With HISS, we obtain for In4PBi3 [P-43m] (in the In4AsBi3 lattice) a theoretical band gap of 0.00 eV.

With PBEsol+DMFT, we obtain for Ba2CaRuS6 [I4/m] a theoretical band gap of 0.00 eV.

Calculations on ordered Mg0.6Zn0.2Cd0.2 [Imm2] (P = 1 GPa) with DFT (LDA) yield a theoretical band gap of 0.00 eV.

With DFT (r2SCAN), we obtain for Ag2HgGeS2Se2 [Fmm2] a theoretical band gap of 0.22 eV.

Calculations on NaLiCuPS4 [I-4] (-1.6% equibiaxial strain in (001)) with hybrid DFT (HSE06) yield a theoretical band gap of 3.30 eV.

With hybrid DFT (HSE06), we obtain for Ag3AsS4 [Pmn21] a theoretical band gap of 1.65 eV.

Calculations on TaWCN [P-6m2] with PBEsol+SOC yield a theoretical band gap of 0.00 eV.

Calculations on CdZnSSe [P-4m2] (in the MgZnSSe lattice) with RS-DDH+SOC yield a theoretical band gap of 2.29 eV. Measurements on Cd0.5Zn0.5S0.5Se0.5 (wurtzite, P63mc) find a band gap of 2.45 eV (film, 300 K, optical transmission).

Calculations on RbScTeSe [P1] with DFT (LDA) yield a theoretical band gap of 0.94 eV.

Calculations on ordered Rb2Te0.5Se0.5 [P4/mmm] with hybrid DFT (HSE06) yield a theoretical band gap of 2.62 eV.

Calculations on Pt3Cd2Cu [P-3m1] (on the lattice of Pt3Ag2Cu) with HSEsol yield a theoretical band gap of 0.00 eV.

With PBEsol+DMFT, we obtain for NiZrF6 [Fm-3m] (+1.5% equibiaxial strain in (001)) a theoretical band gap of 6.18 eV.

With hybrid DFT (HSE06), we obtain for TiSi3C4 [R3m] (P = 4 GPa) a theoretical band gap of 1.84 eV.

Calculations on Bi2S2Te [C2/m] (+0.75% [100] uniaxial strain) with DFT (PBEsol) yield a theoretical band gap of 1.04 eV.

With r²SCAN+rVV10, we obtain for RhNbO4 [I4_1md] a theoretical band gap of 1.22 eV.

With B3PW91, we obtain for Ga2Se2Te [I4_1md] (uniaxially strained by +1% along [001], zero transverse strain) a theoretical band gap of 2.90 eV.

Calculations on NbCo2Ti [Fm-3m] with HSE03 yield a theoretical band gap of 0.00 eV.

With DFT (LDA), we obtain for Mg2Zn2SSe3 [P3m1] (+2% uniaxial strain along [11-20]) a theoretical band gap of 1.30 eV.

With hybrid DFT (HSE06), we obtain for Mg2ZnS2Se [Cmc21] a theoretical band gap of 3.78 eV.

With HISS, we obtain for Ca10CuAg [I4/mmm] (+1.2% equibiaxial strain in (110)) a theoretical band gap of 0.00 eV.

Calculations on ZrSnPt3Se10 [P3m1] (P = 6 GPa) with GFN1-xTB (tight binding) yield a theoretical band gap of 0.00 eV.

Calculations on BaCaAu2Ag2 [P-3m1] (at 2 GPa) with hybrid DFT (HSE06) yield a theoretical band gap of 0.00 eV.

Calculations on RbNiAsF6 [P3] with hybrid DFT (HSE06) yield a theoretical band gap of 5.44 eV.

Calculations on downeyite (SeO2) (-3% equibiaxial strain in (001)) with HSE06+D3(BJ) yield a theoretical band gap of 5.09 eV.

With M06-SX, we obtain for CuSn2 [Fm-3m] (in the PdSn2 lattice) a theoretical band gap of 0.00 eV.

Calculations on TiMg [P4/nmm] with revTPSS yield a theoretical band gap of 0.00 eV.

Calculations on HfVPtS6 [P3m1] with hybrid DFT (HSE06) yield a theoretical band gap of 0.00 eV.

With hybrid DFT (HSE06), we obtain for Bi2TaNbO8 [C2] a theoretical band gap of 3.85 eV.

Calculations on Ga2Al4PNAs4 [Cm] (+1.5% shear strain between [001] and [010]) with mBJ yield a theoretical band gap of 1.10 eV.

With hybrid DFT (HSE06), we obtain for LiRuPdIn [F-43m] a theoretical band gap of 0.00 eV.

With DFT (PBEsol), we obtain for AgCuAl2Te4 [I-42m] a theoretical band gap of 0.59 eV.

Calculations on La6P4SeS [C2/m] with hybrid DFT (HSE06) yield a theoretical band gap of 0.00 eV.